Calculated properties

Formula  Space group  measured  Method  Calculated band gap [eV]
tetragonal MnSb₂O₆  #136  MnSb2O6 (P321): band gap 1.78 eV (nanostructure, photoacoustic spectroscopy)  r2SCAN+U  0.14
tetragonal TlKTe₂  #140  -  hybrid DFT (HSE06)  0.69
orthorhombic AuCsTe  #51  -  hybrid DFT (HSE06)  1.82
cubic Ca₂NH  #227  -  DFT (r2SCAN)  1.92
tetragonal MgLiBN₂  #119  -  DFT-PBE  2.62
orthorhombic WO₃  #72  WO3 (P21/c): band gap 2.62 eV  r2SCAN+rVV10  1.56
tetragonal Ag₄Ca₉Si₅  #123  -  DFT (r2SCAN)  0.00
monoclinic Mo₃Ni₂K₈O₁₆  #5  -  DFT (r2SCAN)  0.83
rhombohedral AlAcF₆  #166  -  hybrid DFT (HSE06)  9.95
triclinic MnCs₅O₄  #2  -  DFT (r2SCAN)  1.23
defect chalcopyrite Hg2SnSe4  I-4  -  hybrid DFT (HSE06)  1.09
Cs2TeO3  P321  -  hybrid DFT (HSE06)  4.71